Simulation summary

Task: estimate the SevenNet-0 (machine-learned potential) result for GeHf2O6 (C222) (remark: without LO-TO splitting).
Answer: highest-frequency Γ mode without LO–TO splitting 964 cm⁻¹

Q: What does DFT (PBEsol) give for trigonal AsCa2Cl (P3m1, trigonal) (+1.5% biaxial strain in the (0001) plane) (remark: without LO-TO splitting)?
A: The highest-frequency Γ mode without LO–TO splitting is 246 cm⁻¹.

Q: What does DFT (PBEsol) give for ilmenite LiNbO3 (-1.2% biaxial strain in the (0001) plane) (remark: without LO-TO splitting)?
A: The highest-frequency Γ mode without LO–TO splitting is 784 cm⁻¹.
Experimentally, unstrained LiNbO3 (R-3) has a highest zone-centre phonon of 738 cm⁻¹ (powder, Raman scattering).

Task: estimate the MACE-MPA-0 (machine-learned potential) result for monoclinic intermetallic PtRhCo2 (P2/m, monoclinic) (remark: without LO-TO splitting).
Answer: highest-frequency Γ mode without LO–TO splitting 231 cm⁻¹

Task: estimate the GFN1-xTB (tight binding) result for trigonal B2NP (P3m1, trigonal) (remark: without LO-TO splitting).
Answer: highest-frequency Γ mode without LO–TO splitting 938 cm⁻¹

Q: What does GFN1-xTB (tight binding) give for rhombohedral Al3As3BiGa (R3m, rhombohedral) (remark: without LO-TO splitting)?
A: The highest-frequency Γ mode without LO–TO splitting is 322 cm⁻¹.

Task: estimate the MACE-MPA-0 (machine-learned potential) result for Ag3Li3Ga2 (P-6m2) (remark: without LO-TO splitting).
Answer: highest-frequency Γ mode without LO–TO splitting 361 cm⁻¹

Task: estimate the r2SCAN meta-GGA result for RbPb2PBr2 (P-6m2) (+1% biaxial strain in the (0001) plane) (remark: without LO-TO splitting).
Answer: highest-frequency Γ mode without LO–TO splitting 213 cm⁻¹

Task: estimate the Tersoff (force field) result for GeSi3 (Pmn21) (remark: without LO-TO splitting).
Answer: highest-frequency Γ mode without LO–TO splitting 524 cm⁻¹
Measurements on Si0.75Ge0.25 (diamond-type random alloy, Fd-3m) find a highest zone-centre phonon of 502 cm⁻¹ (film, 300 K, Raman scattering).

Q: What does DFT (PBE) give for orthorhombic GeO8Zr3 (Cmmm, orthorhombic) (remark: without LO-TO splitting)?
A: The highest-frequency Γ mode without LO–TO splitting is 756 cm⁻¹.

Q: What does DFT (PBEsol) give for orthorhombic ordered TiSn0.5Ge0.5O4 (Cmm2, orthorhombic) (remark: without LO-TO splitting)?
A: The highest-frequency Γ mode without LO–TO splitting is 780 cm⁻¹.

Task: estimate the MACE-MPA-0 (machine-learned potential) result for trigonal AlGa2P2Sb (P3m1, trigonal) (remark: without LO-TO splitting).
Answer: highest-frequency Γ mode without LO–TO splitting 410 cm⁻¹

Q: What does MACE-MPA-0 (machine-learned potential) give for PbIn2O4 (Ama2) (remark: without LO-TO splitting)?
A: The highest-frequency Γ mode without LO–TO splitting is 596 cm⁻¹.

Task: estimate the PET-OMAD-S (machine-learned potential) result for Sc2PbTe4 (Pnma) (remark: without LO-TO splitting).
Answer: highest-frequency Γ mode without LO–TO splitting 243 cm⁻¹

Task: estimate the r2SCAN meta-GGA result for Th3Al2 (P4/mbm) (+3% biaxial strain in the (001) plane) (remark: without LO-TO splitting).
Answer: highest-frequency Γ mode without LO–TO splitting 284 cm⁻¹

Task: estimate the MACE-MPA-0 (machine-learned potential) result for tetragonal lanthanum scandium aluminum oxide (La2ScAlO6) (P4/mmm, tetragonal) (remark: without LO-TO splitting).
Answer: highest-frequency Γ mode without LO–TO splitting 711 cm⁻¹

Task: estimate the DFT (PBEsol) result for tetragonal indium aluminum nitride (In2AlN3) (I-4m2, tetragonal) (on the lattice of Ga2AlN3) (remark: without LO-TO splitting).
Answer: highest-frequency Γ mode without LO–TO splitting 885 cm⁻¹

Task: estimate the DFT (PBE) result for NaCuClBr (R3m) (remark: without LO-TO splitting).
Answer: highest-frequency Γ mode without LO–TO splitting 178 cm⁻¹

Task: estimate the PET-OMAD-S (machine-learned potential) result for Ba2CaReS6 (I4/m) (remark: without LO-TO splitting).
Answer: highest-frequency Γ mode without LO–TO splitting 422 cm⁻¹

Task: estimate the PET-OMat-S (machine-learned potential) result for tetragonal lithium cobalt copper oxide (Li2CoCuO4) (I-4m2, tetragonal) (remark: without LO-TO splitting).
Answer: highest-frequency Γ mode without LO–TO splitting 540 cm⁻¹

Task: estimate the PBE+D3(BJ) result for trigonal vanadium sulfide (VS2) (P-3m1, trigonal) (remark: without LO-TO splitting).
Answer: highest-frequency Γ mode without LO–TO splitting 451 cm⁻¹
As measured, it has a highest zone-centre phonon of 390 cm⁻¹ (powder, 5 K, far-infrared absorption in a CsI pellet).

Q: What does PET-OMAD-S (machine-learned potential) give for cubic intermetallic MoRe (Pm-3m, cubic) (remark: without LO-TO splitting)?
A: The highest-frequency Γ mode without LO–TO splitting is 80 cm⁻¹.

Q: What does PET-OMat-S (machine-learned potential) give for TaWAs2 (Pmm2) (-2.4% biaxial strain in the (100) plane) (remark: without LO-TO splitting)?
A: The highest-frequency Γ mode without LO–TO splitting is 275 cm⁻¹.

Q: What does RPBE give for orthorhombic lithium palladium oxide (Li2PdO2) (Immm, orthorhombic) (+3% biaxial strain in the (100) plane, other dimensions held) (remark: without LO-TO splitting)?
A: The highest-frequency Γ mode without LO–TO splitting is 508 cm⁻¹.